Calculated properties

B3LYP predicts that chalcopyrite copper gallium selenide in I-42d, #122 has a ΔH_f of -0.7 eV/atom. As measured, it has a formation enthalpy of -316.6 kJ/mol.
vdW-DF3-opt2 gives enargite-type copper thiophosphate a calculated energy gap of 1.0 eV.
revPBE+D3 gives lutetium manganite in P63cm, #185 an elastic modulus C33 of 334 GPa, an elastic modulus C44 of 93.5 GPa and an elastic modulus C66 of 51.7 GPa.
r2SCANh predicts that 3C-SiC in F-43m has a θ_D of 1203 K. Experiment gives it a Debye temperature of 1200 K (3C, 300 K).
vdW-DF2 predicts that Cd4As2I3 in Pa-3 has a V/N of 36 Å³/atom. Experimentally, Cd4As2I3 (Pa-3) has a volume of 30.46 Å³/atom (diffraction).
MS2 gives Nb2CAs MAX phase in P63/mmc a G_iso of 130 GPa, an aggregate Young's modulus of 326 GPa, an isotropic Poisson's ratio of 0.252, an elastic modulus C11 of 350 GPa, an elastic modulus C12 of 116 GPa and an elastic modulus C13 of 170 GPa.
AM05 gives rock-salt strontium selenide in Fm-3m, #225 a ΔH_f of -2.0 eV/atom. In the lab, it shows a formation enthalpy of -387 kJ/mol (cubic).
AM05 gives antifluorite Na2Se in Fm-3m a ΔH_f of -1.0 eV/atom. Measurements on Na2Se (Fm-3m) find a formation enthalpy of -332.2 kJ/mol (powder, 298.15 K, aqueous solution calorimetry).
PET-MAD, Reuss's bound at 300 K, on a structure that the potential relaxed and DFT didn't gives indium(III) phosphide a K_0 of 64 GPa. In the lab, InP (F-43m) shows a bulk modulus of 71.1 GPa (zincblende, 300 K, derived from measured elastic constants, ultrasonic wave velocity).
G0W0@r2SCAN, plus r2SCAN's shift by spin-orbit coupling gives LaSbS2Br2 in P21/c, #14 (after r2SCAN+rVV10 structural relaxation) a calculated energy gap of 3.5 eV.
revPBE+D3 predicts that Ba3MgSb2O9 in P63/mmc has a calculated energy gap of 3.0 eV.
r2SCAN+D3 gives rock-salt cesium hydride a calculated smallest direct gap of 2.65 eV. Experimentally, it has a band gap of 4.4 eV (at zero pressure).
rVV10 gives Mn2Mo3O8 in P63mc, #186 a net magnetization of 0.0 μB/atom.
DFT-r2SCAN predicts that LiSrBO3 in P21/c, #14 has a ΔH_f of -2.9 eV/atom.
r2SCAN+D4 predicts that CeRu2Si2 in I4/mmm, #139 has a net magnetization of 0.2 μB/atom.
SCAN gives CsCeCdSe3 in Cmcm, #63 a spin moment of cerium of 0.99 Bohr magnetons.
r2SCAN, Reuss's bound at 300 K gives hexagonal close-packed lutetium a K_0 of 47 GPa. In experiments on it, the bulk modulus is 47.4 GPa (298 K).
BLYP predicts that α-tellurium dioxide in P41212, #92 (remark: of the electrons alone, at long wavelengths) has a refraction index of 2.26 and a linear birefringence of 0.131. Experimentally, it has a refractive index of 2.26 (at 633 nm) and a size of the birefringence of 0.16 (paratellurite, single crystal, at 589 nm).
DFT-HSE06 predicts that wurtzite cadmium sulphide has a ΔH_f of -0.8 eV/atom. Experimentally, CdS (P63mc) has a formation enthalpy of -161.9 kJ/mol, or -0.839 eV/atom (hexagonal).
PBE+D3 predicts that lithium perchlorate in Pnma, #62 has a V/N of 12 Å³/atom. When it is measured, the volume is 12.05 Å³/atom (diffraction).
rev-vdW-DF2 gives Na2In2GeS6 in Cc a unit-cell parameter a of 12.224 angstrom, a b of 7.817 angstrom, a cell length c of 12.373 angstrom and a beta of 109.06 deg. Measurements on it find a = 12.165, b = 7.821, c = 12.236 Å (single crystal, 293 K, single-crystal X-ray diffraction, on the paper's own axes).
rev-vdW-DF2 predicts that Cs2Cd3Te4 in Ibam has a ΔH_f of -0.7 eV/atom.
r2SCAN with independent particles and G0W0's gap, at 589 nm gives rock-salt strontia in Fm-3m, #225 (using the r²SCAN-relaxed structure) a refraction index of 1.80 and a linear birefringence of 0.000. Experimentally, it has a refractive index of 1.87 (average index).
r2SCAN0 predicts that tetragonal bismuth oxide bromide has a calculated smallest direct gap of 4.44 eV. In experiments on it, the smallest direct gap is 3.0 eV (293 K, optical absorption).